Computed values

## orthorhombic Sr2Ta2O7 (No. 36), +2% (001) biaxial strain
r2SCAN results
volume per atom: 14.5 A^3/atom
experiment: unstrained Sr2Ta2O7 (Cmc21): volume = 13.84 Å³/atom (diffraction)

## hexagonal Gd3YCd12 (No. 187)
PET-OMat-S (machine-learned potential) results
volume per atom: 24.4 A^3/atom

## trigonal GeBr2 (No. 164)
r2SCAN+rVV10 results
volume per atom: 29.0 A^3/atom
experiment: GeBr2 (P21/c): volume = 30.49 Å³/atom (diffraction)

## Ag2HgSiS2Se2 (C2)
r2SCAN results
volume per atom: 23.9 A^3/atom